First-principles data

formula, symmetry, system, theory, remark, result, expt.
MnN2Se2, P-3m1, -3% biaxial strain in the (0001) plane, r2SCAN+rVV10, -, unit-cell edge length a 3.426 Å; lattice constant c 10.04 Å; D_calc 3.920 g/cc; average nearest-neighbor distance ⟨dNN⟩ 1.917 Å; shortest bond length from N to its first coordination sphere 1.108 Å; maximum distance from N to its first-shell neighbors 1.108 Å, -
2H-WS2, -, "+2.4% shear, axes [11-20] and [1-100]", MVS, -, orientationally averaged effective hole mass (harmonic average) 0.676 m₀, "WS2 (single-layer 2H, P63/mmc): hole mass 0.45 m_e (monolayer, doped, 85 K, ARPES)"
orthorhombic Al4Se4TeS, No. 25, "biaxial ε∥ = +1.5%, (100) plane", mBJ, -, orientationally averaged effective hole mass (harmonic average) 1.964 m₀, -
tetragonal Mg2ZrAg, No. 139, -, HSE, doubtful: it includes the strain energy of another functional's geometry, E_f -0.03 eV/atom, -